* TaN (P63/mmc): PBE heat of formation -0.94 eV/atom [lab value: TaN (hexagonal): formation enthalpy -251 kJ/mol (298 K)]
* Li2PdP2O7 (Imma): PBE atomic volume 13.1 Å³/atom [lab value: volume 11.42 Å³/atom (diffraction)]
* ε-cobalt monosilicide, 8 GPa: r2SCAN atomic volume 10.2 Å³/atom
* rhodium, 10 GPa: r2SCAN atomic volume 13.3 Å³/atom [lab value: Rh (Fm-3m) at ambient pressure: volume 13.75 Å³/atom (diffraction)]
* B1 potassium bromide: LDA Poisson's ratio (Voigt–Reuss–Hill average) 0.298, longitudinal wave velocity of the polycrystalline aggregate 3.333 km/s, polycrystalline transverse sound velocity 1.788 km/s, θ_D from elastic constants 187.1 K [lab value: Poisson's ratio 0.282 (isotropic average of measured elastic constants), longitudinal speed of sound 3.051 km/s (rock salt, single crystal, 300 K, Hill average of single-crystal constants, ultrasonic pulse), transverse speed of sound 1.695 km/s (isotropic speed), Debye temperature 180 K (calorimetric, fit at T near theta/2)]
* Fe2Co2N (P4/mmm), 10 GPa: vdW-DF-C09 DOS near E_F (about ±0.2 eV) 0.961 states/eV per atom, spin polarization near E_F -23.43 %, maximum local spin moment 2.191 μ_B
* RhCo (R-3m), +2% uniaxial strain along [11-20], other dimensions held: CHGNet 0.3.0 (machine-learned potential) ΔE vs. the undeformed cell 4.711 meV/atom, σ_uniaxial (tensile > 0) 5.493 GPa
* Mo2S3Se, free-standing 2D crystal, -0.75% uniaxial strain along the shortest lattice vector: Stillinger-Weber (force field) ΔE vs. the undeformed cell 0.494 meV/atom, σ_2D (uniaxial, tensile positive) -0.730 N/m